Simulation summary

| Compound | Symmetry | Case | Theory | Remark | Volume [Å³ per atom] | lab value |
|---|---|---|---|---|---|---|
| Mo$_2$IrSi$_3$ (molybdenum iridium silicide) | P4/mmm, tetragonal | - | vdW-DF-cx | - | 13.7 | - |
| ordered NaBr$_{0.75}$Cl$_{0.25}$ | Pm$\bar{3}$m, cubic | - | r2SCAN | - | 25.0 | - |
| In$_6$PAs$_5$ | C222, orthorhombic | - | PBEsol | - | 27.7 | - |
| Al4NPAs2 | P-42m | -2% biaxial strain in the (001) plane | PET-MAD-S 1.6 (machine-learned potential) | - | 18.0 | - |
| Sc$_3$ZnGa$_2$ intermetallic | P4/mmm, tetragonal | - | HSE06 | - | 18.7 | - |
| Ga$_4$GeSb$_2$Te | I$\bar{4}$2m, tetragonal | - | HISS+SOC | - | 27.3 | - |
| MgGa$_2$HfO$_6$ (magnesium gallium hafnium oxide) | R3, rhombohedral | - | HSE06 | - | 10.5 | - |
| Sr3Al2As3P | C2 | +2.4% uniaxial strain along [100] | HSE06 | - | 26.8 | - |
| La$_2$W$_4$PbSiGe$_2$C$_2$ | I4mm, tetragonal | - | MACE-MPA-0 (machine-learned potential) | - | 18.0 | - |
| ZrRu$_2$Ge (zirconium ruthenium germanide) | P4/mmm, tetragonal | - | PET-OMAD-S (machine-learned potential) | - | 15.0 | - |
| ZrMn$_2$O$_6$ (zirconium manganese oxide) | P$\bar{3}$1m, trigonal | at 5 GPa | HSE06 | not the ground state | 10.1 | - |
| ordered Mg$_3$In$_{0.5}$Al$_{0.5}$ | Amm2, orthorhombic | - | OFR2 | - | 21.1 | - |
| Sr$_4$P$_2$ClBr | P2/m, monoclinic | - | PBEsol | - | 29.9 | - |
| MgGe2 | R-3m | - | vdW-DF2 | - | 24.2 | - |
| YPd$_6$Si (yttrium palladium silicide) | P4/mmm, tetragonal | - | r2SCAN | - | 15.7 | - |
| MgCd$_2$ZnTe$_4$ (magnesium cadmium zinc telluride) | Pmm2, orthorhombic | - | r2SCAN | - | 33.1 | - |
| ordered Sc$_{0.75}$In$_{0.25}$N | Pmmm, orthorhombic | -2.4% biaxial strain in the (010) plane | PBEsol | - | 11.2 | - |
| ZnAl2GeN4 | I-42m | - | PET-OMat-S (machine-learned potential) | - | 11.2 | - |
| rock-salt boron monophosphide | - | - | HSE06 | - | 9.9 | BP (F-43m): volume 11.68 Å³/atom (diffraction) |
| AgPdIn2Bi2 | F222 | - | mBEEF | - | 23.2 | - |
| BeCu$_2$SnSeS$_3$ | P1, triclinic | - | HSE06 | - | 19.3 | - |
| AgPS$_3$ | Immm, orthorhombic | - | PET-OMAD-S (machine-learned potential) | - | 22.8 | AgPS3 (C2/m): volume 21.13 Å³/atom (diffraction) |
| BaMg$_3$La$_2$ intermetallic | P4/mmm, tetragonal | - | HSE06 | - | 34.8 | - |
| ordered BaGa$_{0.5}$Al$_{0.5}$ | R3m, rhombohedral | - | PBEsol | - | 38.4 | - |
| ordered PtSe$_{1.2}$Te$_{0.8}$ | P3m1, trigonal | +1.5% uniaxial strain along [11-20] | r²SCAN+D3(BJ) | - | 22.1 | - |
| MgHg$_3$ZnTe$_5$ (magnesium mercury zinc telluride) | R3m, rhombohedral | at 1.5 GPa | r²SCAN+D3(BJ)-ATM | - | 32.2 | - |
| K$_2$TiRuC$_6$ (potassium titanium ruthenium carbide) | Fm$\bar{3}$m, cubic | - | OFR2 | - | 13.7 | - |
| InSbCl$_6$ | P312, trigonal | - | PET-MAD-S 1.6+D3(BJ) (machine-learned potential) | - | 28.1 | - |
| Cd$_4$BeTe$_5$ (cadmium beryllium telluride) | R3m, rhombohedral | +1% uniaxial strain along [0001] | PBEsol | - | 31.8 | - |
| Ga$_2$SeTe$_2$ | Cc, monoclinic | - | r2SCAN | - | 30.3 | - |
| thallium bismuth disulfide | R$\bar{3}$m, rhombohedral | - | r²SCAN+rVV10+SOC | - | 26.5 | volume 26.59 Å³/atom (295 K, diffraction) |
| Nb2WMo4 | R3m | - | PBEsol | - | 15.9 | - |